When Fe2Mo3O8 (P63mc) is calculated with HSE06+D3 (remark: D3 may have made this false), the formation energy per atom is -1.86 eV per atom. We ran vdW-DF2 on cubic ZnS and found that its C33 is 83.8 GPa, its C44 is 41.4 GPa and its C66 is 41.4 GPa. Measurements on it find a C44 of 43.6 GPa (cubic, single crystal). When Cs2CO3 (P21/c) is calculated with r²SCAN0, the a-axis lattice constant is 6.081 Å, the b is 10.056 Å, the lattice constant c is 8.292 Å and the unit-cell angle β is 97.07 deg. When Gd5Si3 (P63/mcm) is calculated with vdW-DF2, the net spin moment is 4.51 μB per atom. When Cs2ZnSn3Se8 (P212121) is calculated with B3LYP (remark: it relaxed far from the starting structure), the atomic volume is 40.4 A^3/atom. Measurements on it find a volume of 32.44 Å³/atom (293 K, diffraction). When Mo2BC (Cmcm) is calculated with revPBE+D3, the formation energy per atom is -0.34 eV per atom. We ran RPBE on half-Heusler BiPdLa and found that its bulk elastic modulus is 63 GPa. We ran r²SCAN-L on ZrCl3 (P63/mcm) and found that its atomic volume is 27.6 A^3/atom. Experimentally, ZrCl3 (C2/m) has a volume of 40.84 Å³/atom (diffraction). We ran DFT (r2SCAN) on Al2Os (I4/mmm) and found that its cohesive energy is 5.73 eV per atom. When h-MnLuO3 (P63cm) is calculated with r²SCAN+D3, the a-axis lattice constant is 5.988 Å and the lattice constant c is 11.372 Å. Measurements on it find a = 6.038, c = 11.361 Å (293 K, diffraction). We ran BLYP, Reuss's bound, as under hydrostatic pressure on galenobismutite (Bi2PbS4) (remark: it relaxed far from the starting structure) and found that its bulk elastic modulus is 18 GPa. Measurements on it find a bulk modulus of 43.9 GPa (galenobismutite, single crystal, single-crystal X-ray diffraction). We ran r²SCANh on AgIO3 (Pca21) and found that its calculated smallest direct gap is 3.70 eV. As measured, AgIO3 (Pca21) has a band gap of 3.4 eV (approximate value). When HfAu2 (I4/mmm) is calculated with vdW-DF-cx, the formation energy per atom is -0.61 eV per atom. When ThOTe (P4/nmm) is calculated with r²SCAN0 (remark: it relaxed far from the starting structure), the atomic volume is 24.2 A^3/atom. Experimentally, ThOTe (P4/nmm) has a volume of 21.47 Å³/atom (diffraction). When SbAs (R3m) is calculated with optB88-vdW, the calculated energy band gap is 0.00 eV. In the lab, SbAs (R3m) shows a band gap of 0 eV (metallic, no gap). When eulytite (Bi4Si3O12) is calculated with HSE06+D3, the atomic volume is 14.0 A^3/atom. As measured, it has a volume of 14.28 Å³/atom (diffraction).